With HSE06 hybrid DFT, we obtain for HfTaO3N in P21/c a calculated smallest valence-to-conduction band separation at the same k-point of 3.63 eV. Measurements on Ta0.5Hf0.5N0.5O1.5 (alloy, P21/c) find a smallest direct gap of 2.66 eV (diffuse reflectance). Calculations on NaLi5Ga7AlSb2Te12 in P1 with HSE06 hybrid DFT yield a calculated band gap Eg of 2.00 eV. With HSE06 hybrid DFT, we obtain for GaBO₃ (gallium borate) in P6₃22 an average volume per atom of 8.7 A^3/atom. Experiment gives GaBO3 (R-3c) a volume of 8.53 Å³/atom (100 K, diffraction). With G0W0@r2SCAN, before the exciton, we obtain for TiSi2O6 in C2 a calculated G0W0 band gap without excitonic effects of 7.71 eV.